## YLuO3 (P-3m1)
MACE-MPA-0 (machine-learned potential) results
C44: 87.33 GPa
νH: 0.347
longitudinal sound velocity vl (polycrystalline): 5.404 km s⁻¹
S-wave velocity of the polycrystalline material: 2.614 km s⁻¹
ΘD (elastic): 369.5 K

## Y2AlN3 (Immm)
mBJ results
direction-averaged hole mass mh (harmonic mean): 0.519 mₑ

## hexagonal WSi2 (P6422)
DFT (PBE) results
ρ: 9.758 g/cm^3
average nearest-neighbor distance ⟨dNN⟩: 2.579 Å
unit-cell parameter a: 4.614 Å
cell parameter along the c axis: 6.646 Å
mean bond length between the W site and its 10 nearest neighbours: 2.635 Å
measured: density = 10.12 g/cm³ (CrSi2 type (C40), X-ray density), a = 4.614, c = 6.414 Å (CrSi2 type, hexagonal, 300 K)

## V3B2 (P4/mbm), +4.5% shear strain between [001] and [100]
DFT (PBEsol) results
D(E) averaged from about 0.2 eV below to about 0.2 eV above EF: 0.365 states/eV per atom
elastic strain energy: 13.59 meV per atom
shearing stress (τ): 10.06 GPa

## Co4GeSi3 (R3), -3% biaxial strain in the (10-10) plane
DFT (PBEsol) results
V/N: 10.5 Å^3/atom

## NaBiSe2 (Fd-3m)
PET-OMat-S (machine-learned potential) results
S-wave velocity of the polycrystalline material: 1.895 km s⁻¹
ΘD (elastic): 207.6 K

## GaAl3As3Sb (Pmm2)
MACE-MPA-0 (machine-learned potential) results
B0: 67 GPa

## TaWSe4, 2D form, +1% in-plane uniaxial strain perpendicular to the shortest lattice vector
SevenNet-l3i5 (machine-learned potential) results
elastic strain energy: 0.713 meV per atom
2D uniaxial stress σ (positive in tension): 0.680 N/m

## ZrMoO5 (Pm), (010) biaxial strain, ε = -1%
DFT (PBEsol) results
unit-cell parameter a: 3.883 Å
b lattice parameter: 3.769 Å
cell parameter along the c axis: 6.412 Å
ρ: 4.770 g/cm^3
average nearest-neighbor distance ⟨dNN⟩: 1.878 Å
min. O–1NN distance: 1.759 Å

## Sn2Ta4C3Ge3 (P3m1)
DFT-LDA results
enthalpy of formation: 0.54 eV atom⁻¹

## CrBiMoSb3 (Pm)
DFT (PBEsol) results
unit-cell parameter a: 6.179 Å
b lattice parameter: 3.217 Å
cell parameter along the c axis: 6.972 Å
ρ: 8.656 g/cm^3
average nearest-neighbor distance ⟨dNN⟩: 2.712 Å
cell angle beta (conventional cell): 91.39 degrees

## LiPNF (R3m)
PBE+D3(BJ) results
ρ: 2.656 g/cm^3
average nearest-neighbor distance ⟨dNN⟩: 1.777 Å
unit-cell parameter a: 2.817 Å
cell parameter along the c axis: 19.35 Å
mean bond length between the P site and its 3 nearest neighbours: 1.851 Å

## vacancy-ordered double perovskite cesium hexachlorotitanate
DFT (PBE) results
computed energy band gap: 2.26 eV
measured: Cs2TiCl6 (Fm-3m): optical gap = 2.54 eV (film, optical absorption onset)

## VNi2AlO6 (R3)
DFT (PBE) results
ρ: 5.106 g/cm^3
average nearest-neighbor distance ⟨dNN⟩: 1.864 Å
unit-cell parameter a: 4.936 Å
cell parameter along the c axis: 13.47 Å
mean bond length between the Ni site and its 6 nearest neighbours: 2.036 Å

## NaCrO2 (C2/m), +3% uniaxial strain along [001]
HSE06 hybrid DFT results
net magnetic moment μ: 0.00 μB/atom

## TaMo2ReS8 (Pmm2), (010) biaxial strain, ε = +1%
DFT-LDA results
remark: doubtful
effective mass of electrons: 0.67 mₑ